A (11-20)-oriented surface of ordered Ba<sub>0.5</sub>Ca<sub>0.5</sub>S [#194] (10.4 Å film) was studied in HISS, where its calculated lowest direct band-gap energy E<sub>dir</sub> equals 3.291 eV. Within HSE06, BaCu2Se2 [P-3m1] is found to have a calculated lowest direct band-gap energy E<sub>dir</sub> of 1.669 eV. As measured, BaCu2Se2 (Pnma) has a band gap of 1.8 eV (powder, 295 K, diffuse reflectance). Within HSE06, the (100) surface of CsRbBi2S4 [C2] (19.6 Å film) is found to have a calculated lowest direct band-gap energy E<sub>dir</sub> of 2.668 eV. Within HISS+SOC, a sheet of Pt3Se4Te2 [Cm] (2 layers) is found to have a calculated lowest direct band-gap energy E<sub>dir</sub> of 0.698 eV.